When a neutral Ga vacancy (5-fold site) in SrRhGa3 (I4mm) (25-atom cell, from the pure elements) is calculated with SevenNet-0 (machine-learned potential), the E$_{form}$ is 1.24 eV. We ran PBEsol+DMFT on ZrMn$_2$P$_2$(100) surface (I4/mmm, #139) (5.7 Å film) and found that its calculated band gap is 0.00 eV. We ran DFT (r2SCAN) on YAu$_2$(001) surface (I4/mmm, #139) (4.5 Å film) and found that its average nearest-neighbor distance is 3.029 Å, its film thickness (nucleus to nucleus) is 3.023 Å and its separation of the closest pair of atoms is 3.023 Å. When LaIrGe$_2$(001) surface (Cmcm, #63) (8.7 Å film) is calculated with DFT (r2SCAN), the electronic DOS in a window of about ±0.2 eV centered on the Fermi energy is 0.581 states/eV per atom. We ran hybrid DFT (HSE06) on PtPdV$_6$Si$_3$Ge (Pm, #6) and found that its calculated band gap is 0.00 eV. When EuGa (C2/m, #12) is calculated with DFT (r2SCAN) (remark: doubtful: it includes the strain energy of another functional's geometry), the formation energy from the elements is -0.55 eV/atom. We ran DFT-LDA on Sn$_3$AsTe$_2$ (I4/mmm, #139) and found that its V/N is 27.8 A^3/atom. We ran DFT (PBEsol) on chromium(III) nitride(11$\bar{2}$0) surface (P6$_3$/mmc, #194) (4.0 Å film) and found that its electronic DOS in a window of about ±0.2 eV centered on the Fermi energy is 0.777 states/eV per atom. When YAgS$_2$(100) surface (C2, #5) (13.3 Å film) is calculated with DFT (PBEsol), the electron affinity (EA) is 4.54 eV. We ran DFT (PBEsol) on a neutral N-on-Ga antisite defect (site 2 of 3) in InGa$_5$Al$_2$N$_8$ (C222, #21) (32-atom cell, from the pure elements) and found that its E$_{form}$ is 6.67 eV. We ran TASK on Ca$_4$YSe$_5$(110) surface (I4/m, #87) (13.0 Å film) and found that its electronic DOS in a window of about ±0.2 eV centered on the Fermi energy is 0.249 states/eV per atom. We ran DFT (r2SCAN) on Zr$_5$Ti$_3$Co$_2$Ag$_6$ (I4mm, #107) and found that its electronic DOS in a window of about ±0.4 eV centered on the Fermi energy is 0.897 states/eV per atom, its spin polarization near the Fermi level is 19.42 %, its maximum local spin moment is 1.428 μ_B and its ΔH$_{mix}$ relative to Ti$_4$CoAg$_3$ (P4/mmm) and Zr$_4$CoAg$_3$ (P4/mmm) is 2.354 meV per atom. When a neutral Si vacancy (site 3 of 4) in Ir$_3$RhSi$_4$ (Pm, #6) (32-atom cell, from the pure elements) is calculated with hybrid DFT (HSE06) (remark: doubtful: it includes the strain energy of another functional's geometry), the E$_{form}$ is 3.85 eV. In experiments on TiPt3 (Pm-3m), the work function is 5.02 eV (single crystal, (111) face, ultraviolet photoelectron spectroscopy). We ran hybrid DFT (HSE06) on Ni3Ti-type TiPt$_3$(0001) surface (6.7 Å film) and found that its work function Φ is 5.26 eV. We ran r2SCAN+D4 on the (010) surface of Rb2CdZn2S4 (C2/m) (5.8 Å film) and found that its surface energy σ is 0.67 J/m^2. We ran hybrid DFT (HSE06) on a slab model of the (110) surface of Mg$_4$Ag$_5$Zn (about 9 Å thick) and found that its calculated band gap is 0.00 eV. When a neutral Ni interstitial in La4Pt3Ni (Pmm2) (32-atom cell) is calculated with DFT (r2SCAN), the largest host-atom relaxation distance is 0.307 Å. When Ti$_3$Pd$_7$(100) surface (C2/m, #12) (6.9 Å film) is calculated with PET-OMAD-S (machine-learned potential), the surface energy σ is 2.00 J/m^2. We ran PET-OMAD-S+D3(BJ) (machine-learned potential) on ScSb5Se6Te3 (Cm) (remark: without LO-TO splitting) and found that its highest optical phonon frequency at Γ is 236 cm⁻¹. When Hf$_3$ZrW$_2$Si$_6$C$_{12}$ (P31m, #157) is calculated with DFT (r2SCAN), the V/N is 12.6 A^3/atom. We ran DFT (r2SCAN) on a neutral Rh vacancy in La$_2$Rh$_2$Pd$_4$B (P4/mmm, #123) (36-atom cell) and found that its electronic DOS in a window of about ±0.4 eV centered on the Fermi energy is 0.181 states/eV per atom. When SrSnSeS (Cm, #8) is calculated with PET-OMAD-S (machine-learned potential), the V/N is 27.0 A^3/atom. We ran DFT (PBEsol) on BaMg$_6$Ag$_2$ (P4/mmm, #123) and found that its electronic DOS in a window of about ±0.4 eV centered on the Fermi energy is 0.493 states/eV per atom. We ran DFT (r2SCAN) on P substituting for S (site 2 of 6) in Cd3Zn5S6Te2 (P3m1) (1 in 18) (remark: doubtful) and found that its total magnetization of the cell is 0.249 μ_B and its maximum local spin moment is 0.060 μ_B.